Calculations on a neutral Zr-on-Hf antisite in HfZr4C5 in I4/mmm (50-atom cell) with DFT-PBEsol yield a density of electronic states g(E) within roughly 0.4 eV on either side of the Fermi level of 0.144 states/eV per atom.
Calculations on In substituting for Si (site 12 of 14) in GeSi7 in R3m (1 in 42) with DFT-HSE06 (remark: doubtful) yield a substitution energy of 1.45 eV.
As measured, AlSb (F-43m) has a band gap of 1.68 eV (27 K). Calculations on wurtzite AlSb with DFT-r2SCAN yield a theoretical E_gap of 1.38 eV.
Calculations on Ti(Pd) in TaPd2 in Immm, no. 71 (1 out of 18) with optB88-vdW yield a density of electronic states g(E) within roughly 0.4 eV on either side of the Fermi level of 0.686 states/eV per atom.
Calculations on FeCo6Ni2 in Immm, no. 71 with EAM (force field) yield an arithmetic mean of the Voigt and Reuss shear moduli of 61.91 GPa, an isotropic Young's modulus in the Voigt–Reuss–Hill (VRH) scheme of 165.7 GPa, a ν_H of 0.338, a speed of sound (longitudinal, polycrystalline) of 5.386 km s⁻¹, a S-wave velocity of the polycrystalline material of 2.662 km s⁻¹ and an elastic Debye temperature θ_D of 398.5 K.
With DFT-PBEsol, we obtain for Y5CS5 in C2/m, no. 12 (remark: without LO-TO splitting) a top zone-centre optical mode of 428 1/cm.
With DFT-HSE06, we obtain for Hf(La) in LaRuFeP2 in I-4m2, no. 119 (1 out of 5) a substitution energy of 1.70 eV.
Experiment gives undoped Bi4Si3O12 (I-43d) an optical gap of 4.35 eV (single crystal, transmission cut-off wavelength). Calculations on S(O) in eulytite (Bi4Si3O12) (1 out of 24) with DFT-r2SCAN yield a theoretical widest band gap in the vicinity of the Fermi level of 3.926 eV and a theoretical energy gap between occupied and unoccupied states of 3.926 eV.
Calculations on Ti6Ir7Al16 in Fm-3m with DFT-HSE06 yield an E_f of -0.90 eV atom⁻¹.
Calculations on the (11-20) surface of MgCd2ZnS4 in R3m (8.0 Å film) with DFT-HSE06 yield an E_vac − E_CBM of 3.60 eV.
With RS-DDH, we obtain for a neutral Y-on-Ga antisite in YGaI4 in C2/m (36-atom cell) (remark: doubtful: the k-mesh, or the interpolation on it, may be too coarse) a theoretical widest band gap in the vicinity of the Fermi level of 1.526 eV.
Calculations on BaTl2MoWO8 in R3m, no. 160 with DFT-HSE06 yield a crystal density of 6.502 g/cc, an avg. NN distance r_NN of 1.995 Å, a cell parameter a of 6.188 Å, a unit cell dimension c of 22.04 Å, an average distance from Mo to its 4 nearest neighbors of 1.760 Å and an average distance from W to its 4 nearest neighbors of 1.780 Å.
With DFT-PBEsol, we obtain for Ba2Ag4Zn3Ga in C222, no. 21 a density of electronic states g(E) within roughly 0.4 eV on either side of the Fermi level of 0.514 states/eV per atom.
Calculations on the NbPdSi(10-10) surface in P-62m, no. 189 (d_slab = 14.8 Å) with mBEEF (remark: doubtful: it includes the strain energy of another functional's geometry) yield a surface energy σ of 1.98 J m-2.
When undoped HfO2 (phase not stated) is measured, the band gap is 5.8 eV (approximate). Calculations on Li(Hf) in cotunnite HfO2 in Pnma, no. 62 (1 out of 8) with DFT-r2SCAN yield a theoretical widest band gap in the vicinity of the Fermi level of 3.811 eV and a theoretical energy gap between occupied and unoccupied states of 0.000 eV.
With DFT-HSE06, we obtain for Al substituting for Si (site 1 of 2) in HfSiC2 in P63mc (8.33% Al) a theoretical energy gap between occupied and unoccupied states of 0.000 eV.
With PBE0, we obtain for V(Ga) (q = 0) (site 3 of 4) in InGa4Al2As7 in R3m, no. 160 (cell size N_atoms = 42) (remark: doubtful: the run may have ended in a false, metastable or unconverged electronic or spin state) a theoretical widest band gap in the vicinity of the Fermi level of 0.331 eV, a theoretical energy gap between occupied and unoccupied states of 0.000 eV, a net spin magnetization integrated over the cell of 0.000 μ_B and a largest local spin magnetic moment μ_spin of 0.196 μ_B.
With PET-OMat-S (machine-learned potential), we obtain for V(Sc) (q = 0) (site 3 of 4) in YSc4In3N8 in Pm, no. 6 (32-atom cell, μ_i = μ_i(pure element)) a formation enthalpy of 8.56 eV.
Calculations on Na substituting for Ge in α-PbO2-type GeO2 in Pbcn (1 in 16) with DFT-r2SCAN yield a net spin magnetization integrated over the cell of 3 μ_B and a largest local spin magnetic moment μ_spin of 0.581 μ_B.
With PET-MAD-S 1.6+D3(BJ) (machine-learned potential), we obtain for SrCa4S5 in C2/m, no. 12 a cell volume per atom of 23.7 Å³ per atom.
Calculations on N(O) (next to 1 Ru) in K2NiF4-type Sr2RuO4 (1 out of 20) with MACE-MPA-0 (machine-learned potential) yield a substitution energy of 3.87 eV.
With DFT-r2SCAN, we obtain for the Mn5Ga6(0 0 1) surface in Immm, no. 71 (d_slab = 17.7 Å) an avg. NN distance r_NN of 2.598 Å, a distance between the top and bottom atomic planes of the slab of 17.11 Å and a minimum interatomic distance of 2.554 Å.
With DFT-r2SCAN, we obtain for V(Si) (q = 0) in Fe13Si3 in Pm-3m, no. 221 (cell size N_atoms = 32) a density of electronic states g(E) within roughly 0.4 eV on either side of the Fermi level of 0.627 states/eV per atom, a spin polarisation in the vicinity of the Fermi level of -38.99 %, a net spin magnetization integrated over the cell of 64.9 μ_B and a largest local spin magnetic moment μ_spin of 2.888 μ_B.
Calculations on CoI3 in C2/m with r2SCAN+rVV10 yield a cell parameter a of 6.644 Å, a b lattice parameter of 11.50 Å and a unit cell dimension c of 6.794 Å.